At the r²SCAN level, Zn2MgO3 [P3m1, No. 156] ([11-20] axis strained uniaxially by +1.2%) shows a ΔE vs. the undeformed cell of 0.662 meV/atom and a stress along the uniaxial loading direction (positive for tension) of 1.480 GPa.
According to rVV10, C12H12N2Te2 [P-1, No. 2] (pressurized to 1.5 GPa) has a calculated min. direct gap of 1.032 eV.
At the optB86b-vdW level, AlIr2Sc [Fm-3m, No. 225] (fixed ScIr2Cd cell) shows a bulk modulus B0 of 125 GPa.
At the GFN1-xTB (tight binding) level, W7Ta [C2/m, No. 12] ([100] axis strained uniaxially by +0.8%) shows a V/N of 16.7 Å³/atom.
According to HSE06, Nb3Ru4In [R-3m] (-1.5% biaxial strain in the (0001) plane) has a V/N of 15.4 Å³/atom.
At the PET-OMat-S (machine-learned potential) level, WCdMg3O6 [R3m, No. 160] shows a V/N of 13.3 Å³/atom.
According to r²SCAN, HgRb2Cs2Sb2 [R-3m, No. 166] (+2% biaxial strain parallel to (0001), zero out-of-plane strain) has a CBM effective mass of 0.29 m₀.
At the LDA level, Ga2Mn2Se5 [P-3m1, No. 164] (remark: not the ground state) shows a V/N of 20.7 Å³/atom.
According to PBEsol+DMFT, trirutile-type manganese antimonate (remark: not the ground state) has a calculated Eg of 0.95 eV. When MnSb2O6 (P321) is measured, the band gap is 1.78 eV (nanostructure, photoacoustic spectroscopy).
At the r²SCAN level, Rh4Ti4Sb3As [P-43m, No. 215] shows a hole conductivity effective mass (directional harmonic mean) of 0.617 m₀ and a median photon energy hν for optical transitions of 3.231 eV.
At the rev-vdW-DF2 level, NiCoCl6 [P-31m, No. 162] ([0001] axis strained uniaxially by +2%) (remark: doubtful: the average over energy may be far from the value at the Fermi level itself, and can even change the other way) shows a near-Fermi-level density of states (DOS, window half-width ≈ 0.2 eV) of 0.497 states/eV per atom.
According to r²SCAN, Mg4Au3 [I4/mmm, No. 139] has a ΔHf of -0.55 eV atom⁻¹.
At the EAM (force field) level, Mo4W2Ta3 [P-3m1, No. 164] shows a lowest zone-centre optic mode frequency (negative when imaginary) of 98.38 1/cm.
According to LDA, AgTi2 [Fmmm, No. 69] has a near-Fermi-level density of states (DOS, window half-width ≈ 0.4 eV) of 0.824 states/eV per atom.
According to SevenNet-l3i5 (machine-learned potential), Cr2HfN [Cmmm, No. 65] has a lowest zone-centre optic mode frequency (negative when imaginary) of 60.50 1/cm.
According to LDA, Zn2HgPbTe4 [P3m1, No. 156] has a hole conductivity effective mass (directional harmonic mean) of 0.452 m₀.
According to N12, BaKAs [P-62m, No. 189] has a C13 of 13.08 GPa, a C33 of 48.07 GPa, a C44 of 13.40 GPa, a Poisson's ratio (Voigt–Reuss–Hill average) of 0.289, a polycrystalline longitudinal elastic wave velocity vl of 3.140 km s⁻¹ and a polycrystalline transverse sound velocity of 1.712 km s⁻¹.
According to HSE06, HfTaAl [P63/mmc] (on the lattice of HfZrAl) has a Voigt–Reuss–Hill shear modulus of 61.50 GPa, a Hill-averaged Young's modulus of 153.3 GPa, a C11 of 197.9 GPa, a C12 of 89.45 GPa, a C13 of 28.10 GPa and a C33 of 221.3 GPa.
According to PBEsol, PdPtCoY4 [P2/m, No. 10] has a near-Fermi-level density of states (DOS, window half-width ≈ 0.4 eV) of 0.710 states/eV per atom, a Voigt–Reuss–Hill shear modulus of 30.77 GPa, a Hill-averaged Young's modulus of 82.62 GPa, a Poisson's ratio (Voigt–Reuss–Hill average) of 0.343, a polycrystalline longitudinal elastic wave velocity vl of 4.084 km s⁻¹ and a polycrystalline transverse sound velocity of 1.997 km s⁻¹.
According to vdW-DF-C09, NiKO6I [P312, No. 149] has a CBM effective mass of 2.66 m₀.
At the r²SCAN level, KSb [P21/c] shows a V/N of 38.7 Å³/atom. In the lab, it shows a volume of 37.95 Å³/atom (diffraction).
According to MS0, TiNi6Si [P4/mmm] (on the lattice of VNi6Si) has a near-Fermi-level density of states (DOS, window half-width ≈ 0.2 eV) of 0.465 states/eV per atom.
At the r2SCAN+D3(BJ) level, Ti2WS4Se2 [P-6m2, No. 187] shows a ΔHf of -1.14 eV atom⁻¹.
According to DD-PBE0, hexagonal lanthana [P-3m1, No. 164] has a calculated min. direct gap of 5.824 eV. Measurements on La2O3 (C-form, Ia-3) find an optical gap of 5.6 eV (film, onset of strong absorption, UV absorption edge).
At the PBEsol+D3(BJ) level, GaCu2Ca [R-3m, No. 166] shows a near-Fermi-level density of states (DOS, window half-width ≈ 0.2 eV) of 0.414 states/eV per atom and an avg. Fermi velocity vF of 7.390 10⁵ m/s.
According to LDA, GaFeMn [Pnma, No. 62] has a magnetization M of 1.60 Bohr magnetons per atom.
According to HSE06, NiPdRu2SiGe3 [P1, No. 1] (ordered, space group P1, 17% unlike pairs) (remark: doubtful: it includes the strain energy of another functional's geometry) has a ΔE relative to the Cm configuration of -6.611 meV/atom.
According to PBEsol, Cd3HfSe2Br6 [P21/c] has a ΔHf of -1.04 eV atom⁻¹.
According to HSE06, FeCo3 [Pmmn, No. 59] has a near-Fermi-level density of states (DOS, window half-width ≈ 0.2 eV) of 0.312 states/eV per atom, a spin polarization ratio near the Fermi energy of -26.01 % and a maximum local spin moment of 3.158 μB.
At the PET-OMat-S (machine-learned potential) level, Ni2PtWGe2 [P4mm, No. 99] shows a lowest zone-centre optic mode frequency (negative when imaginary) of 73.55 1/cm.
At the HSE06 level, Pb5SnS3Te3 [Cm, No. 8] shows a calculated Eg of 0.66 eV.
At the r²SCAN level, In2Cu2AgAu [P3m1, No. 156] shows a ΔHf of 0.01 eV atom⁻¹.